First-principles data

## Ga2Ag2LaSr [P-3m1, no. 164], -1.2% [11-20] uniaxial strain
HSE results
remark: doubtful: it relaxed to a cell whose proportions differ from the given one's by over 8%
softest optical mode frequency at q = 0 (negative if unstable): 71.99 cm^-1

## In2Al4P3Sb3 [P3m1], on the lattice of In2Ga4P3Sb3
r²SCAN results
mean nearest-neighbor separation: 2.479 Å
mean distance d_avg of the 4 nearest atoms from the Al site: 2.551 Å

## HfZrTiTe6 [R3]
optB86b-vdW results
DOS within ~0.4 eV of EF: 0.466 states/eV per atom

## Ca2LiAsO [P4/mmm, no. 123]
r²SCAN results
mass density: 3.299 g/cm3
mean nearest-neighbor separation: 2.375 Å
a-axis length: 4.683 Å
lattice constant c: 4.085 Å
mean distance d_avg of the 12 nearest atoms from the As site: 3.175 Å

## ordered Mg0.25Cd0.75Te [Pmm2, no. 25]
LDA+SOC results
computed Eg (direct): 0.503 eV

## CuLi4NI2 [Immm, no. 71]
HSE results
E_f: -0.84 eV/atom

## ordered AlPSe0.5S2.5 [Cm, no. 8]
rVV10 results
E_f: -0.57 eV/atom

## InGaSeTe [P3m1], -1.5% biaxial strain in the (0001) plane
MACE-MPA-0+D3(BJ) (machine-learned potential) results
total energy per atom referenced to zero strain: 3.215 meV per atom
average in-plane stress (tensile positive): -1.175 GPa

## ordered Mg0.25Zn0.75O [P-43m, no. 215], -4.5% [001] uniaxial strain
HSE results
computed bandgap: 2.97 eV
observed: Mg0.25Zn0.75O (alloy, wurtzite, P63mc): band gap 3.8 eV (film, 300 K, optical absorption)

## A15 V3Sb
HSE12s results
mean atomic volume: 14.4 Å^3/atom
observed: volume 14.71 Å³/atom (diffraction)

## CaNiGeSi2 [I4mm]
GGA-PBEsol results
bulk modulus: 100 GPa

## Ag2Au2SnPbO4 [C2], +1% biaxial strain in the (001) plane, other dimensions held
LDA results
computed bandgap: 0.77 eV

## In2SbP [P-4m2]
PET-MAD-S 1.6+D3(BJ) (machine-learned potential) results
remark: without LO-TO splitting
highest Γ-point phonon frequency: 286 cm^-1

## Zn2Be3Se2Te3 [R3m, no. 160]
GGA-PBEsol results
electron effective mass: 0.18 m0

## GeSi2 [P3m1, no. 156]
HSE results
computed bandgap: 1.06 eV

## AuNaRb3ICl2 [Pm, no. 6], +0.75% [100]/[010] shear strain
PBEsol+D3 results
total energy per atom referenced to zero strain: 0.048 meV per atom
shear component of the stress tensor: 0.058 GPa